DFT results

Q: What does r²SCAN give for MnFe2Pd4Ni5 (space group Pmm2)?
A: The magnetic moment is 1.24 μB/atom.

Q: What does optB88-vdW give for ScGaSb2 (space group P3m1) (on the lattice of AlGaSb2)?
A: The computed smallest direct gap is 0.750 eV.

Q: What does HSE06@PBE give for B4 zinc(II) oxide (ε_[1-100] = +0.8%, uniaxial)?
A: The computed band gap is 2.45 eV.
As measured, unstrained ZnO (wurtzite, P63mc) has a band gap of 3.2 eV.

Q: What does PBEsol give for bcc Fe (space group Im-3m)?
A: The density of states within about 0.2 eV of the Fermi level is 0.940 states/eV per atom, the mean Fermi velocity is 4.131 10⁵ m/s, the spin polarisation near the Fermi level is 46.57 %, the shear modulus (Hill average) is 105.2 GPa, the Young's modulus (Hill average) is 273.8 GPa and the elastic constant C11 is 329.8 GPa.
When it is measured, the shear modulus is 81.6 GPa (293 K), the Young's modulus is 212 GPa (polycrystal, 293 K, flexural resonance) and the C11 is 230 GPa (single crystal, 300 K).

Q: What does PBE+U give for Ba3RhFeO6 (space group R-3c)?
A: The formation energy is -2.38 eV/atom.

Q: What does GFN1-xTB (tight binding) give for Nb4SSe7 (space group P3m1) (-2% biaxial strain in the (0001) plane)?
A: The density of states within about 0.4 eV of the Fermi level is 1.051 states/eV per atom, the energy relative to the unstrained cell is 4.116 meV/atom and the mean in-plane stress, positive in tension is -2.232 GPa.

Q: What does PBEsol give for HfSi4C5 (space group R3m)?
A: The formation energy is -0.14 eV/atom.

Q: What does SevenNet-0 (machine-learned potential) give for Mn4C2AsCl (space group P-6m2)?
A: The formation energy is -0.04 eV/atom.

Task: estimate the HSE06@PBE result for SrNb2O6 (space group P4/mmm) (+2.25% biaxial strain in the (001) plane).
Answer: computed band gap 3.40 eV
As measured, unstrained SrNb2O6 (P21/c) has a band gap of 4.18 eV (powder, UV-vis diffuse reflectance absorption edge).

Q: What does MS2 give for SrBeTiPb2 (space group P4/nmm) (-0.75% biaxial strain in the (001) plane)?
A: The spin polarisation near the Fermi level is 1.40 %.

Task: estimate the CHGNet 0.3.0 (machine-learned potential) result for Zn2SeS (space group P-4m2) (-1% equibiaxial strain in (001)).
Answer: lowest optical phonon at the zone centre (negative if imaginary) 78.10 cm⁻¹

Task: estimate the PBE result for 24R-SiC (space group R3m) (-0.75% uniaxial strain along [11-20]).
Answer: lattice constant c 60.74 Å, density 3.192 g/cm³, mean distance to the nearest neighbour 1.889 Å, shortest distance from C to its first shell of neighbours 1.888 Å, longest distance from C to its first shell of neighbours 1.902 Å and mean transverse strain 0.107 %
When unstrained SiC (27R, R3m) is measured, a = 3.073, c = 67.86 Å. When unstrained SiC (carborundum) is measured, the density is 3.17 g/cm³.

Task: estimate the PBE result for InFeCrO4 (space group R3m).
Answer: volume 12.2 Å³/atom

Task: estimate the MACE-MPA-0 (machine-learned potential) result for titanium orthosilicate (space group R-3m) (remark: without LO-TO splitting).
Answer: highest zone-center phonon 1094 cm-1

Task: estimate the PET-OMAD-S (machine-learned potential) result for Cd3HgZn2Te6 (space group Cm).
Answer: volume 32.1 Å³/atom

Task: estimate the PET-OMat-S (machine-learned potential) result for TiSi7C8 (space group P3m1) (-3% equibiaxial strain in (0001)).
Answer: energy relative to the unstrained cell 33.72 meV/atom and mean in-plane stress, positive in tension -17.61 GPa

Q: What does PET-OMat-S (machine-learned potential) give for Ni8SiGe3 (space group P-6m2) (12 GPa)?
A: The volume is 11.0 Å³/atom.

Q: What does rev-vdW-DF2 give for hexagonal GST-225 (space group P-3m1) (ε_[11-20] = -2%, uniaxial)?
A: The lattice constant a is 4.266 Å, the lattice constant c is 17.27 Å, the density is 6.339 g/cm³, the mean distance to the nearest neighbour is 2.986 Å, the shortest distance from Te to its first shell of neighbours is 2.970 Å and the longest distance from Te to its first shell of neighbours is 3.190 Å.
Experiment gives unstrained Ge2Sb2Te5 (stable trigonal, P-3m1) a = 4.2, c = 17.2 Å (electron diffraction). Experiment gives unstrained Ge2Sb2Te5 (trigonal, P-3m1) a density of 6.441 g/cm³ (X-ray density).

Q: What does PET-OMat-S (machine-learned potential) give for AgNiSn2 (space group P-3m1)?
A: The volume is 20.4 Å³/atom.

Q: What does r²SCAN give for HAsSe3 (space group R-3)?
A: The density of states within about 0.2 eV of the Fermi level is 0.458 states/eV per atom.

Task: estimate the PBE+D3 result for demicheleite-(Br) (bismuth sulfide bromide) (space group Pnma).
Answer: hole mass (harmonic mean over directions) 0.729 m_e

Q: What does PW91 give for MoSn3S8 (space group R-3m) (+2.4% biaxial strain in the (0001) plane)?
A: The computed band gap is 0.00 eV.

Task: estimate the PBE result for Heusler TiRu2Al (space group Fm-3m).
Answer: density of states within about 0.2 eV of the Fermi level 0.902 states/eV per atom and mean Fermi velocity 3.298 10⁵ m/s

Q: What does rSCAN give for BC2N (space group P2221) (remark: doubtful: it includes the strain energy of another functional's geometry)?
A: The formation energy is -0.23 eV/atom.

Q: What does LDA give for SnGe5Se2Te4 (space group Cm) (+2% [001] uniaxial strain, lateral dimensions fixed) (remark: doubtful: the gap is so narrow that the bands may be inverted)?
A: The electron effective mass is 0.19 m_e.

Q: What does PET-OMat-S (machine-learned potential) give for Ti2PdNiSi4 (space group Pm) (remark: without LO-TO splitting)?
A: The highest zone-center phonon is 451 cm-1.

Q: What does MACE-MPA-0 (machine-learned potential) give for Ru4GeSi (space group P-6m2)?
A: The lowest optical phonon at the zone centre (negative if imaginary) is -93.23 cm⁻¹.

Q: What does PBEsol give for HgZn3S2Te2 (space group P3m1)?
A: The volume is 25.1 Å³/atom.

Task: estimate the PW91 result for TiMoN (space group C2/c).
Answer: computed band gap 0.00 eV

Q: What does r2SCAN+rVV10 give for Mg2CuZnO4 (space group P4mm)?
A: The density of states within about 0.2 eV of the Fermi level is 0.128 states/eV per atom, the spin polarisation near the Fermi level is -92.93 % and the largest spin moment on one atom is 0.632 μB.

Q: What does HSE03 give for wurtzite zinc sulphide (space group P63mc)?
A: The computed band gap is 3.31 eV.
In the lab, it shows a band gap of 3.91 eV (2H, 2 K, gap at Gamma).

Q: What does PBE give for Ba2ZnBi2 (space group Ibam) (+3% biaxial strain in the (010) plane, other dimensions held)?
A: The mean distance to the nearest neighbour is 3.144 Å, the shortest distance from Zn to its first shell of neighbours is 2.931 Å and the longest distance from Zn to its first shell of neighbours is 2.931 Å.